As measured, unstrained BeO (P63mc) has a volume of 6.90 Å³/atom (diffraction). When wurtzite beryllium monoxide (P6_3mc, #186) ((10-10) biaxial strain, ε = -1%) is calculated with DFT (PBEsol), the mean atomic volume is 6.8 Å³/atom.
When CaGaAlS4 (P4/nbm, #125) is calculated with r2SCAN+rVV10+SOC, the E_f is -1.53 eV per atom.
We ran TM on NbRh2Pt (P4/mmm, #123) and found that its E_f is -0.61 eV per atom.
We ran r2SCAN meta-GGA on Sn5Se3Te2 (C2/m) and found that its mean atomic volume is 29.2 Å³/atom.
When monoclinic wolframite scandium orthoniobate (under uniaxial strain of +1% in the [001] direction) is calculated with r2SCAN meta-GGA, the lattice constant a is 4.799 angstrom, the length of lattice vector b is 5.681 angstrom, the c lattice constant is 5.144 angstrom, the mass per unit volume is 4.782 g/cc, the mean nearest-neighbor separation is 1.945 angstrom and the min. O–1NN distance is 1.882 angstrom.
We ran DFT (PBEsol) on Ga2NSb (P-4m2, #115) and found that its lowest zone-centre optic mode frequency (negative when imaginary) is 32.92 cm^-1.
We ran MACE-MPA-0 (machine-learned potential) on PdP2O6 (Pmna, #53) (under uniaxial strain of +1.5% in the [100] direction) and found that its elastic strain energy is 0.975 meV/atom and its σ (uniaxial, tension positive) is 1.384 GPa.
When Al3PAs2 (P6_3mc, #186) (under uniaxial strain of -1% in the [1-100] direction) is calculated with sX-LDA, the calculated energy gap is 1.83 eV.